First-principles data

Formula & Space group & System & measured & Method & Remark & Result \\
\hline
GeBi2Te4 & R-3m, no. 166 & sheet, 2 layers & - & PW91 & - & E_vac − E_CBM 3.67 eV \\
Cd2Zn2S3Se & P3m1, no. 156 & bromine replacing sulfur (BrS) (site 2 of 3), 1 in 12 & - & GGA-PBE & - & a-axis length 4.098 Å; lattice parameter c 13.57 Å; average nearest-neighbor distance at the 4-coordinate dopant site 2.816 Å; volumetric strain based on volume per atom 3.476 % \\
ordered Ga0.5Al1.5O3 & R3, no. 146 & neutral gallium vacancy (VGa), 40-atom cell & Ga0.5Al1.5O3 (alloy, R-3c): band gap 7.88 eV (film, XPS energy-loss onset) & GGA-PBEsol & - & calculated largest spacing between adjacent energy levels near the Fermi level 4.548 eV; calculated energy of the lowest unoccupied state relative to the highest occupied state 0.000 eV \\
AlInB2N4 & Cm, no. 8 & - & - & LDA & - & electron band mass 0.32 mₑ \\
quartz-type GeO2 & - & (0001) facet, 9.5 Å film & - & GGA-PBE & - & surface energy per unit area 0.58 J/m2 \\
SnGeSTe & Cm, no. 8 & (010) facet, 6.3 Å film & - & BLYP & - & E_vac − E_CBM 3.88 eV \\
InGa2Al3As6 & Pm, no. 6 & lead replacing gallium (PbGa) (site 1 of 2), 1 in 4 & - & vdW-DF-cx & - & calculated energy of the lowest unoccupied state relative to the highest occupied state 0.000 eV \\
PtSeTe & P3m1, no. 156 & (11-20) facet, 9.8 Å film & - & GGA-PBEsol & - & vacuum work function 4.74 eV \\
YScFe4 & F-43m, no. 216 & neutral iron vacancy (VFe), 24-atom cell & - & GGA-PBEsol & - & density of electronic states g(E) within roughly 0.4 eV on either side of the Fermi level 1.044 states/eV per atom; spin polarization P close to the Fermi level -17.64 %; total magnetization of the cell 19.94 Bohr magnetons; largest atomic spin magnetic moment 1.680 Bohr magnetons \\
Sb2Te3 & R-3m, no. 166 & sheet, 3 layers & - & revPBE+D3(BJ) & - & IP 3.71 eV \\
ordered PbSe0.75S0.25 & Pm-3m, no. 221 & - & - & GGA-PBE & - & modulus of rigidity (Hill average) 27.06 GPa; Hill Young's modulus EH 68.24 GPa; enthalpy of mixing ΔH_mix from the Fm-3m end members PbSe and PbS 9.261 meV/atom; Poisson's ratio νH in the Hill approximation 0.261; polycrystalline longitudinal elastic wave velocity vl 3.286 km/s; speed of sound (shear waves, polycrystal) 1.868 km/s \\
Ga3AlN4 & Cm & - & - & LDA & - & a-axis length 11.54 Å; unit-cell parameter b 3.133 Å; lattice parameter c 5.422 Å; D_calc 5.609 g/cm^3; mean nearest-neighbour (NN) spacing 1.901 Å; β angle of the conventional unit cell 118.0 ° \\
GaAl2As3 & - & (010) film, about 12 Å thick ({110} on the underlying cubic axes), with Sb for the outermost As & - & GGA-PBE & - & IP 4.57 eV \\
sinoite (Si2N2O) & - & (010) facet, 5.5 Å film & - & r²SCAN & doubtful: it includes the strain energy of another functional's geometry & surface energy per unit area 2.26 J/m2 \\
W2MoSi6 & C2/m, no. 12 & neutral silicon vacancy (VSi) (next to 3 Mo, 5 Si and 2 W), 27-atom cell, from the pure elements & - & PET-OMat-S (machine-learned potential) & - & energy of formation 2.19 eV \\
InSbSeTe2 & R3m, no. 160 & sheet, 2 layers & - & r2SCAN+D3(BJ) & doubtful & E_vac − E_CBM 5.36 eV \\